MACE-MPA-0 (machine-learned potential) run on Au3CuLa2 [Pmm2, orthorhombic], Ni_Au (next to 3 Au), site fraction 1/12 finished: substitution energy = 0.92 eV
DFT (PBEsol) run on Al5CoCu2Ru [Imm2, orthorhombic], (010) surface plane, 18.5 Å thick film finished: surface energy = 1.34 J/m2
DFT (PBEsol) run on BrSbSr2 [I41/amd, tetragonal] finished: hole mass (harmonic mean over directions) = 0.346 m_e, shear modulus (Hill average) = 17.49 GPa, Young's modulus (Hill average) = 43.31 GPa, elastic constant C11 = 80.13 GPa, elastic constant C12 = 10.39 GPa
SevenNet-0 (machine-learned potential) run on Ge4Hf2O16TiZr [Pmm2, orthorhombic] finished: shear modulus (Hill average) = 92.32 GPa, Young's modulus (Hill average) = 238.1 GPa, highest zone-centre vibration of the computed cell = 816.3 cm⁻¹, energy of mixing from HfTiGe2O8 and HfZrGe2O8 in the Imm2 structure = 4.303 meV/atom, Poisson's ratio (Hill average) = 0.290, longitudinal speed of sound in a polycrystal = 6.924 km/s
DFT-LDA run on B4CaNb [P6/mmm, hexagonal], (11-20) surface plane, 6.2 Å thick film finished: density of states within about 0.2 eV of the Fermi level = 0.578 states/eV per atom
HSE06 hybrid DFT run on Cd6S2Se3Te [P31m, trigonal] finished: calculated band gap = 1.71 eV
DFT (PBEsol) run on Pt3Ti [I4/mmm, tetragonal], (100) surface plane, 7.8 Å thick film finished: calculated band gap = 0.00 eV
N12 run on Cr3Si-type NiV3, Pb_V, site fraction 1/24 (remark: doubtful: it includes the strain energy of another functional's geometry) finished: substitution energy = 1.59 eV
HSE06 hybrid DFT run on Zr7In [Fm-3m] finished: density of states within about 0.4 eV of the Fermi level = 1.051 states/eV per atom
r2SCAN+rVV10 run on GeClBr [Pmn21], Au substituting for Ge, 1 in 8 finished: substitution energy = 1.64 eV
MACE-MPA-0 (machine-learned potential) run on Ag2In [Pnma], (001) surface, 13.2 Å film finished: surface energy = 0.68 J/m2
r2SCAN meta-GGA run on La3Ni8Y [Cm, monoclinic], V_Ni^0 (site 4 of 4), 36-atom host supercell finished: mean outward shift of the defect site's first shell of neighbours = 0.097 Å, largest shift of a host atom = 0.237 Å
HSE06 hybrid DFT run on Br6CrCs2Li [P-3m1, trigonal], (10-10) surface plane, 6.4 Å thick film finished: largest spin moment on one atom = 2.965 μB
DFT (PBEsol) run on Cd2OTe [I-42d], (110) surface, 6.1 Å film finished: electron affinity = 4.35 eV
SCAN+rVV10 run on GePt8 [I4/mmm, tetragonal], (100) surface plane, 12.4 Å thick film finished: calculated band gap = 0.00 eV
DD-PBE0 run on InO6RhSr3 [R-3c, rhombohedral], Ni_Rh, site fraction 1/4 finished: calculated widest gap near the Fermi level = 2.850 eV, calculated gap between filled and empty levels = 0.000 eV, net spin moment of the cell = 1 μB, largest spin moment on one atom = 1.186 μB
PBEsol+SOC run on Ge2Ni2Np [I4/mmm, tetragonal], (100) surface plane, 6.0 Å thick film (remark: not the ground state; doubtful) finished: work function = 4.01 eV
SevenNet-0 (machine-learned potential) run on PtSr2Zn [P21/m, monoclinic] finished: bulk modulus = 34 GPa
HSE06 hybrid DFT run on UCu2Si2 [I4/mmm] finished: calculated band gap = 0.00 eV [experimental value: band gap = 0 eV (a metal, no gap)]
DFT (PBEsol) run on CrPPd [P-62m, hexagonal] finished: lattice constant a = 6.308 Å, lattice constant c = 3.543 Å, density = 7.728 g/cm³, mean distance to the nearest neighbour = 2.402 Å, shortest distance between two atoms = 2.339 Å
DFT (PBEsol) run on MoTa2W4 [Cm, monoclinic] (remark: without LO-TO splitting) finished: highest zone-center phonon = 232 cm-1
DFT (PBEsol) run on Co2MoSi3 [R3m, rhombohedral], (11-20) surface plane, 7.6 Å thick film finished: surface energy = 2.40 J/m2
DFT-LDA run on NbPtSi [Pnma, orthorhombic] (remark: doubtful: it includes the strain energy of another functional's geometry) finished: formation energy = -0.85 eV/atom
DFT (PBEsol) run on PdAuO2 [P63/mmc], In substituting for Au, 1 in 8 finished: density of states within about 0.4 eV of the Fermi level = 0.582 states/eV per atom
r2SCAN meta-GGA run on Al4As5Ga [I-4m2, tetragonal], (100) surface plane, 4.0 Å thick film finished: ionization potential = 5.85 eV
r2SCAN meta-GGA run on B5PAs3Sb [R3m], (11-20) surface, 3.4 Å film finished: surface energy = 1.00 J/m2
r2SCAN meta-GGA run on CuHfSc, (100) film, ~8 Å thick, outermost Cu replaced by Li finished: magnetic moment = 0.19 μB/atom
DFT (PBEsol) run on CaTi2In4 [I4/mmm] finished: calculated band gap = 0.00 eV
SOGGA run on TiTaMo2 [Cmcm], (001) surface, 9.0 Å film finished: work function = 4.62 eV
DFT-LDA run on Cs2MnFeC6N6 [I4/mmm], B substituting for C, 1 in 12 finished: density of states within about 0.4 eV of the Fermi level = 0.246 states/eV per atom, spin polarisation near the Fermi level = -94.47 %, net spin moment of the cell = 3 μB, largest spin moment on one atom = 1.442 μB
TASK run on 6H-BaO3Ru, Fe_Ru (site 2 of 2), site fraction 1/6 finished: density of states within about 0.4 eV of the Fermi level = 0.311 states/eV per atom, spin polarisation near the Fermi level = -10.55 %, net spin moment of the cell = 8.02 μB, largest spin moment on one atom = 4.015 μB
PBEsol+DMFT run on Ta2Cr [I4/mmm] finished: largest lasting moment of a d shell in the paramagnet = 0.303 μB, largest instantaneous moment of a d shell = 1.872 μB, mass enhancement of the quasiparticles = 1.175